CoRuAg14 (space group Cmmm) was studied in PBEsol, where its volume equals 16.1 Å³/atom.

nitrogen (N) (space group P63/mmc) (at 0.5 GPa) was studied in HSE06+D3, where its volume equals 19.7 Å³/atom.

Lu2Ni3MnGe4 (space group P-4m2) was studied in MACE-MPA-0 (machine-learned potential), where its volume equals 16.1 Å³/atom.

Mn6Si3Ge (space group R3m) (at 6 GPa) was studied in MACE-MPA-0 (machine-learned potential), where its volume equals 12.4 Å³/atom.

the tungsten titanium molybdenum sulfide WTiMo2S8 (space group Imm2) (under uniaxial strain of +1.6% in the [001] direction) was studied in r²SCAN+D3(BJ), where its volume equals 18.3 Å³/atom.

As measured, PdTe (P63/mmc) has a volume of 21.17 Å³/atom (diffraction). Within rVV10, kotulskite (palladium monotelluride) is found to have a volume of 22.7 Å³/atom.

Within r²SCAN, the Ti-Rh-Pt-Cu compound TiRhPtCu (space group Pmmm) (at 1.5 GPa) is found to have a volume of 13.7 Å³/atom.

Within PBEsol, Cu3Al5 (space group C2/m) (at 8 GPa) is found to have a volume of 13.2 Å³/atom.

In2Ga2N3As (space group P3m1) (under uniaxial strain of -1.6% in the [0001] direction) was studied in PBEsol, where its volume equals 15.9 Å³/atom.

the Mn-Fe-Ga compound Mn2Fe3Ga4 (space group P-3m1) (at 12 GPa) was studied in rVV10 (remark: doubtful), where its volume equals 12.1 Å³/atom.

In the lab, AgC2N3 (Pnma) at ambient pressure shows a volume of 14.53 Å³/atom (diffraction). Within PBEsol, silver dicyanamide (AgC2N3) (space group Pnma) (at 8 GPa) is found to have a volume of 11.3 Å³/atom.

Experimentally, Mn3Pt (Pm-3m) has a volume of 14.08 Å³/atom (diffraction). Within PBEsol, Mn3Pt (space group Pm-3n) is found to have a volume of 11.7 Å³/atom.

Within PBEsol, CuGaC4N4 (space group P-43m) is found to have a volume of 19.5 Å³/atom.

the titanium niobium molybdenum sulfide TiNb2MoS8 (space group Imm2) (at 1.5 GPa) was studied in r²SCAN+D3(BJ), where its volume equals 18.4 Å³/atom.

the yttrium osmium nickel germanide Y2OsNiGe4 (space group Amm2) was studied in r²SCAN, where its volume equals 18.6 Å³/atom.

Within SevenNet-0 (machine-learned potential), the ruthenium gold fluoride RuAuF6 (space group P-31c) is found to have a volume of 14.8 Å³/atom.

Within r²SCAN, the indium telluride In5Te6 (space group C2/m) (-1.5% (010) biaxial strain) is found to have a volume of 30.6 Å³/atom.

the calcium manganese fluoride CaMnF6 (space group P312) was studied in PBEsol, where its volume equals 13.6 Å³/atom.

Within PBEsol, the Lu-Pt-Al compound LuPt2Al2 (space group P4/nmm) (under uniaxial strain of -2% in the [110] direction) is found to have a volume of 17.4 Å³/atom.

In the lab, C6H4ClN3 (P-1) at ambient pressure shows a volume of 10.63 Å³/atom (100 K, diffraction). Within PET-OMAD-S+D3(BJ) (machine-learned potential), C6H4ClN3 (space group P-1) (at 1 GPa) is found to have a volume of 9.6 Å³/atom.

the barium zinc antimonide BaZnSb2 (space group P4/nmm) (+0.8% (001) biaxial strain) was studied in HSE12s, where its volume equals 30.7 Å³/atom.

Within PET-OMat-S (machine-learned potential), FeCo2Pt4Ni (space group P2/m) is found to have a volume of 13.3 Å³/atom.

Au4GeSb3 (space group Pm-3m) was studied in PBEsol, where its volume equals 21.8 Å³/atom.

stannite Cu2ZnSiTe4 (under uniaxial strain of -3% in the [110] direction) was studied in PET-MAD-S 1.6 (machine-learned potential), where its volume equals 26.3 Å³/atom.

Within MACE-MPA-0 (machine-learned potential), cesium thallium trichloride (CsTlCl3) (space group Pm-3m) is found to have a volume of 35.2 Å³/atom.

Within r²SCAN, the Ba-Au-Cu compound BaAuCu2 (space group R-3m) is found to have a volume of 23.1 Å³/atom.

Within BEEF-vdW, boron monosulfide (BS) (space group P63/mmc) is found to have a volume of 10.9 Å³/atom.

Within MACE-MPA-0+D3(BJ) (machine-learned potential), TlGaSSe (space group P63mc) is found to have a volume of 25.9 Å³/atom.

Within LDA, Xe (space group Fm-3m) (at 4 GPa) is found to have a volume of 38.4 Å³/atom.

Within PBEsol, VSnS3Se (space group Ima2) (-1% (001) biaxial strain) is found to have a volume of 21.4 Å³/atom.

Within LDA, the Ta-Rh-Ni compound Ta4RhNi (space group I422) is found to have a volume of 15.6 Å³/atom.

K3SF (space group Pm-3m) was studied in SCAN, where its volume equals 24.8 Å³/atom.